Calculated properties

Measurements on BN (F-43m) find a volume of 5.91 Å³/atom (diffraction). Within LDA, BN (P-6m2) is found to have an atomic volume of 8.7 Å^3/atom.

Mg4SeTe3 (P-4m2) (+0.75% biaxial strain in the (100) plane) was studied in MACE-MPA-0 (machine-learned potential), where its strain energy equals 0.739 meV atom⁻¹ and its average in-plane normal stress (+ tensile, − compressive) equals 0.487 GPa.

ordered Al0.25In0.75As (Cm) was studied in LDA, where its atomic volume equals 26.1 Å^3/atom.

Within LDA, GaIn2As2Sb (P3m1) (shear strain of +1.8% between the [1-100] and [0001] directions) is found to have a density of states within about 0.2 eV of the Fermi energy of 0.070 states/eV per atom.

Within PET-OMat-S (machine-learned potential), MoTiN2 (P3m1) is found to have an atomic volume of 12.1 Å^3/atom.

In the lab, WSSe (alloy, P63/mmc) shows an optical gap of 1.77 eV (1 layer, micro-photoluminescence peak). 2H-WSSe (P6_3mc) was studied in HSEsol, where its calculated minimum vertical band gap equals 2.241 eV.

Cd2Sc (P6/mmm) (3 GPa) was studied in PBEsol, where its density of states within about 0.2 eV of the Fermi energy equals 0.710 states/eV per atom and its ⟨vF⟩ equals 4.959 10⁵ m/s.

InGa3Al2N6 (P3m1) was studied in MACE-MPA-0 (machine-learned potential), where its min. optical phonon freq. at Γ (imag. as negative) equals 63.32 cm-1.

Within SevenNet-l3i5+D3(BJ) (machine-learned potential), NaAsSe2 (R-3m) is found to have a B0 of 45 GPa.

tetragonal PbTiO3 (P4mm) (+2.4% uniaxial strain along [001]) was studied in HSE06, where its calculated minimum vertical band gap equals 3.866 eV.

Within revPBE+D3(BJ), BiAgSeTe (R3m) (-1.2% equibiaxial strain in (11-20)) is found to have an atomic volume of 30.7 Å^3/atom.

As measured, unstrained Sn3N4 (γ, spinel, Fd-3m) has a band gap of 1.55 eV. Within LDA, beta-Sn3N4 (+1.5% [0001] uniaxial strain, lateral dimensions fixed) is found to have a calculated E_gap of 0.00 eV.

Mg2GeZnO4 (P4mm) was studied in PBE, where its atomic volume equals 11.9 Å^3/atom.

YSiGeNbS8 (I-4m2) (-3% biaxial strain in (001), no Poisson relaxation) was studied in LDA, where its strain energy equals 24.48 meV atom⁻¹ and its average in-plane normal stress (+ tensile, − compressive) equals -6.588 GPa.

Within PBEsol, a 2D slab of Sn3SrO4 (remark: doubtful) is found to have a mean Sr-site bond distance (CN = 4) of 2.352 Å.

Co6TaGe6 (P6/mmm) was studied in MACE-MPA-0 (machine-learned potential), where its atomic volume equals 13.0 Å^3/atom.